Formula; Space group; Case; Method; Remark; Result; experiment
Ti2VCN2; P3m1; (11-20) surface, 4.4 Å film; PBEsol; -; surface energy 3.2 J/m2; -
tetragonal ordered Ga0.8Al0.2As(100); I-4, tetragonal; thickness t = 9.0 Å; PBE; doubtful: it includes the strain energy of another functional's geometry; surface energy 0.8 J/m2; -
monoclinic WTiS2Se2; Cm, monoclinic; free-standing 2D crystal, 2-layer; PBE+D3(BJ); -; cleavage energy 0.6 J/m2; -
double perovskite Sr2MgWO6; I4/m, tetragonal; -; HSE06@PBE; -; calculated smallest direct gap 4.864 eV; band gap 3.6 eV (powder, diffuse reflectance)
monoclinic IrCoGeSi(100); P2_1, monoclinic; thickness t = 9.3 Å; revPBE; -; work function 4.4 eV; -
monoclinic ordered Ga0.4Al0.6Sb(010); Cm, monoclinic; thickness t = 6.6 Å; HSE06@PBE; -; electron affinity 4.5 eV; -
rhombohedral ordered In0.5AlGa0.5O3; R3, rhombohedral; -; SevenNet-l3i5 (machine-learned potential); -; "shear modulus (Hill average) 91.90 GPa; Young's modulus (Hill average) 238.5 GPa; elastic constant C11 356.1 GPa; elastic constant C12 162.0 GPa; elastic constant C13 106.8 GPa; elastic constant C33 315.2 GPa"; -
trigonal ordered Sn0.5Ge0.5(11-20); P3m1, trigonal; 8.6 Å film with H-terminated surfaces; PBEsol; -; "distance between the film's outermost nuclei other than H 6.888 Å; shortest distance between two atoms other than H 2.464 Å"; -
trigonal PbSi2Ge3; P3m1, trigonal; -; PBEsol; -; density of states within about 0.2 eV of the Fermi level 0.149 states/eV per atom; -
cubic Fe(111); Fm-3m, cubic; thickness t = 11.8 Å; r²SCAN; doubtful; work function 5.2 eV; Fe (Im-3m): work function 4.81 eV ((111) face)
tetragonal CoAl2(001); I4/mmm, tetragonal; thickness t = 12.4 Å; r²SCAN; -; work function 2.9 eV; -
monoclinic ordered MgS0.25Se0.5Te0.25; Cm, monoclinic; neutral S vacancy defect, 32-site supercell, all Δμ = 0 relative to the elemental phases; MACE-MPA-0 (machine-learned potential); -; formation energy 4.5 eV; -
α-SnSe; Pnma, orthorhombic; free-standing 2D crystal, 4-layer; HSE06@PBE; -; electron affinity 3.5 eV; SnSe (orthorhombic (GeS-type, Pnma)): electron affinity 4.03 eV ((100) face, photoemission plus optical absorption)
tetragonal NaLi2TlTe3; P4/mmm, tetragonal; -; r²SCAN; doubtful: the cell and its end members may not have kept one structure; energy of mixing from Li3TlTe3 and Na3TlTe3 in the Pm-3m structure 3.405 meV/atom; -
orthorhombic ordered MgS0.75Te0.25; Amm2, orthorhombic; -; PBE0@PBE; -; calculated band gap 3.1 eV; -
tetragonal YSc2InN4; I-4m2, tetragonal; Ti at the Sc position (site 2 of 2), 25% Ti-doped; PBEsol; -; "lattice constant a 4.594 Å; lattice constant c 9.140 Å; mean distance from the doped site to its 6 nearest neighbours 2.199 Å; change in volume per atom -2.353 %"; -